First-principles data

ordered W₀.₂₅Mo₀.₇₅Te₂ in Pm (+1% isotropic strain within the (001) plane) was studied in PBE+D3(BJ), where its first-shell W bond distance (max.) equals 2.891 Å and its ε_zz (z normal to the (001) plane) equals -0.927 %.
Within PW91, a sheet of GeBi2Te4 is found to have a conduction band minimum below the vacuum level of 4.29 eV.
A-type Y2O3 in P-3m1 was studied in revPBE, where its volume equals 14.1 Å³/atom. When Y2O3 (Ia-3) is measured, the volume is 14.89 Å³/atom (diffraction).
Within PBEsol, GaInPSb in R3m (+0.75% isotropic strain within the (0001) plane) is found to have a volume of 27.2 Å³/atom.
Within PBE, NbHfSi₄ in Amm2 (remark: doubtful: it includes the strain energy of another functional's geometry) is found to have a formation energy from the elements of -0.46 eV atom⁻¹.
Within PBE, ordered Mg₀.₂₅Cd₀.₇₅Se in Amm2 is found to have an electron effective mass m* of 0.09 m_e.
Within LDA, Cu₄Hf₃Ge₂ in P6̄2m (+3.6% uniaxial deformation along [112̄0]) is found to have a mean density of states in a window of roughly ±0.2 eV centred on E_F of 0.360 states/eV per atom, a strain energy per atom of 10.15 meV/atom and a uniaxial stress σ (positive in tension) of 5.822 GPa.
Na3NbSe4 in I-43m was studied in PBE, where its softest optical mode frequency at q = 0 (negative if unstable) equals 59.07 cm-1 and its birefringence (n_e − n_o) equals 0.000.
A freestanding sheet of Sn₂SbPCl₂ was studied in r2SCAN, where its average distance from each atom to its closest neighbor equals 2.437 Å, its distance between the outermost atomic planes equals 3.711 Å, its cell parameter a equals 4.156 Å, its lattice parameter b equals 7.186 Å and its avg. NN distance at the Sb site (3 neighbors) equals 2.807 Å.
Within LDA, a freestanding sheet of H₄MgCdO₄ (+4% in-plane biaxial strain) is found to have a conduction band minimum below the vacuum level of 2.04 eV.
ordered Hf₀.₆Zr₀.₄S₂ in P3̄m1 was studied in MACE-MPA-0+D3(BJ) (machine-learned potential), where its softest optical mode frequency at q = 0 (negative if unstable) equals 12.33 cm-1.
VInP₂Br₂ in P6̄m2 (-1% isotropic strain within the (0001) plane) was studied in LDA, where its mean density of states in a window of roughly ±0.2 eV centred on E_F equals 0.565 states/eV per atom, its strain energy per atom equals 1.880 meV/atom and its mean in-plane stress (negative in compression) equals -1.402 GPa.